r2SCAN gives CsBiS2 (R3m, no. 160) (remark: without LO-TO splitting) a top zone-centre optical mode of 252 1/cm.
HSE06 predicts that Rb2TiBrCl5 (I4mm, no. 107) (+1.5% axial strain in the [110] direction) has a calculated direct band gap of 3.181 eV, a strain energy of 0.151 meV atom⁻¹ and a uniaxial stress σ (positive in tension) of 0.160 GPa.
AM05 gives Ti2Ni4SnGa (P4/mmm, no. 123) a cell volume per atom of 13.2 Å³ per atom.
RPA@r2SCAN predicts that La2Co (R-3m) (remark: doubtful: it includes the strain energy of another functional's geometry) has a formation enthalpy of 0.12 eV/atom.
r2SCAN+rVV10 predicts that Mo2CrRuN4 (P-3m1) has a density of states N(E) averaged over approximately E_F ± 0.2 eV of 0.712 states/eV per atom.
r2SCAN gives chalcostibite copper antimony disulfide (at a pressure of 1.5 GPa) a cell volume per atom of 20.3 Å³ per atom. Measurements on CuSbS2 (Pnma) at ambient pressure find a volume of 20.69 Å³/atom (diffraction).
TASK gives BaMoV2O8 (P-3m1, no. 164) a largest on-site spin moment of 1.498 Bohr magnetons.
r2SCAN predicts that NbCo3Al2 (P4/mmm, no. 123) has a density of states N(E) averaged over approximately E_F ± 0.2 eV of 0.467 states/eV per atom, a G_Hill of 119.8 GPa, an isotropic Young's modulus in the Voigt–Reuss–Hill (VRH) scheme of 301.4 GPa, an elastic constant C11 of 352.1 GPa, an elastic constant C12 of 128.0 GPa and an elastic constant C13 of 140.5 GPa.
TASK gives kesterite Cu2ZnSiS4 (I-4) a hole effective mass (harmonic mean over directions) of 2.072 m0.
HSE06 predicts that zircon-type lutetium orthovanadate (I4_1/amd, no. 141) (ε_biax = +3% in the (001) plane) has a lattice constant a of 7.265 angstrom, a c-axis length of 6.132 angstrom, a ρ of 5.950 g cm⁻³, an average nearest-neighbour interatomic distance of 1.813 angstrom, a minimum distance from O to its nearest neighbors of 1.704 angstrom and a longest O–X distance (X = first-shell neighbor) of 1.704 angstrom. Experimentally, LuVO4 (zircon-type, I41/amd) has a density of 6.266 g/cm³ (single crystal, 296 K, X-ray density, single-crystal X-ray diffraction). Experimentally, unstrained LuVO4 (zircon type, I41/amd) has a = 7.024, c = 6.232 Å.
GW (G0W0 from HSE06) predicts that C4H4Cl2 (P-1, no. 2) (at a pressure of 4.5 GPa) has a calculated bandgap of 4.60 eV.
SOGGA11 predicts that Sr2Fe3O5 (Cmmm, no. 65) (spins antiparallel between neighbouring (100) planes) (remark: doubtful: it includes the strain energy of another functional's geometry) has an E − E_FM (reference started ferromagnetic) of 30.56 meV per Fe atom.
r2SCAN gives Ca3LaSe4 (Cmmm, no. 65) (-2.25% axial strain in the [010] direction) a lattice constant a of 8.506 angstrom, a b of 11.71 angstrom, a c-axis length of 4.226 angstrom, a ρ of 4.539 g cm⁻³, an average nearest-neighbour interatomic distance of 2.916 angstrom and a minimum distance from La to its nearest neighbors of 2.968 angstrom.
HSE06 predicts that PuRhIn (P-62m, no. 189) (remark: not the ground state) has a net magnetization of 1.77 μ_B/atom.
r2SCAN gives Pt5Ga3 (Pbam) (-2% uniaxial strain along [001]) a longest Ga–X distance (X = first-shell neighbor) of 3.100 angstrom and an average strain perpendicular to the loading direction of 0.937 %.
HSE06 gives lithium aluminate (P6_3/mmc, no. 194) (at a pressure of 4 GPa) a cell volume per atom of 9.4 Å³ per atom. Experiment gives LiAlO2 (P41212) at ambient pressure a volume of 10.43 Å³/atom (345 K, diffraction).
PBEsol predicts that ScPtNS (P4/mmm, no. 123) has a formation enthalpy of -0.70 eV/atom.
r2SCAN predicts that RuCoPt2Al6 (P3m1) has a ρ of 7.807 g cm⁻³, an average nearest-neighbour interatomic distance of 2.483 angstrom, a lattice constant a of 4.135 angstrom, a c-axis length of 10.23 angstrom and an average of the 11 shortest interatomic distances from the Pt site of 2.659 angstrom.
r2SCAN gives Mn3CoNi4 (P4/mmm, no. 123) (+3% biaxial (001) strain at constant perpendicular cell length) a density of states N(E) averaged over approximately E_F ± 0.2 eV of 0.511 states/eV per atom, a spin polarization near the Fermi level of -46.08 % and a largest on-site spin moment of 3.677 Bohr magnetons.
PBEsol predicts that ordered SrPt2Ga1.5Al0.5 (P-4m2, no. 115) has a density of states N(E) averaged over approximately E_F ± 0.2 eV of 0.491 states/eV per atom.
PET-OMat-S (machine-learned potential) gives Li3AuZn (C2/c, no. 15) a G_Hill of 16.52 GPa, an isotropic Young's modulus in the Voigt–Reuss–Hill (VRH) scheme of 43.48 GPa, a polycrystalline Poisson's ratio ν (Hill average) of 0.316, a polycrystalline longitudinal elastic wave velocity v_l of 3.162 km s⁻¹, an aggregate shear-wave velocity V_S of 1.640 km s⁻¹ and a θ_D from elastic constants of 220.1 K.
MVS gives SiSe2 (P6322) a CBM effective mass of 0.31 m0.
r2SCAN gives germanium diselenide (P4_12_12, no. 92) (shear strain of +4.5% between the [100] and [001] directions) a strong-absorption onset (α = 10 μm⁻¹) of 2.096 eV, a R(589 nm) of 34.26 %, an optical constant n at 589 nm of 3.754, a k (589 nm) of 0.491, an optical constant n at 193 nm of 2.002 and a k (193 nm) of 1.794. When unstrained GeSe2 (phase not stated) is measured, the refractive index is 2.83 (at 589 nm, middle principal value).
PBEsol gives Fe6CoPtNi4 (Amm2, no. 38) a lattice constant a of 2.541 angstrom, a b of 5.040 angstrom, a c-axis length of 21.15 angstrom, a ρ of 10.10 g cm⁻³ and an average nearest-neighbour interatomic distance of 2.474 angstrom.